Calculated properties

## HgAsNI2 (Amm2)
rev-vdW-DF2 results
remark: doubtful
lattice parameter b: 11.08 angstrom

## KO3Cl phase II (R3m), on the lattice of KO3Br
PBEsol results
computed band-gap energy: 5.09 eV
measured: unstrained KO3Cl (P21/m): band gap 8.0 eV (reflection and photoemission yield spectra)

## ZnGeN2 (P-6m2)
LDA results
volume: 12.2 Å3/atom
measured: ZnGeN2 (Pna21): volume 11.40 Å³/atom (diffraction)

## LiY2Pt (Fm-3m)
LDA results
computed band-gap energy: 0.00 eV

## NiH (P4_2/mmc)
SCAN results
computed band-gap energy: 0.00 eV

## tetragonal GeO2, ε_biax = +1.5% in the (001) plane
PBE results
lowest optical phonon frequency at Γ (imaginary shown as negative): 156.8 cm-1

## CuCrS2 (R3m), ε_biax = +1% in the (0001) plane
r2SCAN results
magnetic moment per atom: 0.75 μB per atom

## Ga4P3As (Cm)
revPBE+D3(BJ) results
me*: 0.10 mₑ

## SiGe (P-6m2)
PBE results
computed lowest direct bandgap: 0.525 eV

## AlGa2N3 (P3m1)
r2SCAN results
elastic Debye temperature θD: 707.7 K

## GeSiO4 (P21), +1.5% shear strain between [001] and [010]
PBE results
computed band-gap energy: 4.00 eV

## NbMnCoAl (F-43m), (001) biaxial strain, ε∥ = -1.5%, ε⊥ = 0
PBE results
remark: doubtful: it includes the strain energy of another functional's geometry
strain energy: 24.59 meV/atom

## Au3Mg (Pm-3m)
PBEsol results
calculated density: 15.10 g/cm³
mean NN distance: 2.881 angstrom
a-axis lattice constant: 4.075 angstrom
⟨dNN⟩ (Mg site, 12-fold coordination): 2.881 angstrom

## BC2P (P222_1)
PBE results
me*: 0.41 mₑ

## CoCuSi2 (Pmc21)
PBEsol results
maximum first-shell bond length around cobalt: 2.354 angstrom

## TaMo (Cmmm), ε_biax = +2.25% in the (100) plane
PET-OMat-S (machine-learned potential) results
strain energy: 16.86 meV/atom
direction-averaged in-plane stress σip (positive for tension): 7.024 GPa

## GeCO4 (C2)
PBE results
volume: 11.7 Å3/atom

## MoS (P63/mmc)
MACE-MPA-0 (machine-learned potential) results
volume: 14.5 Å3/atom

## CdSnSb2 (P3m1)
PBE+rVV10L results
volume: 35.6 Å3/atom

## ScTlSe2 (R-3m)
PBEsol results
remark: without LO-TO splitting
highest Γ-point phonon frequency: 264 cm-1

## AlZn (Pmma)
PBE results
remark: without LO-TO splitting
highest Γ-point phonon frequency: 260 cm-1

## K6Co2O5 (P4_2/mnm)
PBE+U results
ΔEf: -1.44 eV atom⁻¹

## Hf4Mn4P7 (I4/mmm)
PBE results
volume: 13.6 Å3/atom

## rutile VO2 (P4_2/mnm)
LDA results
magnetic moment per atom: 0.29 μB per atom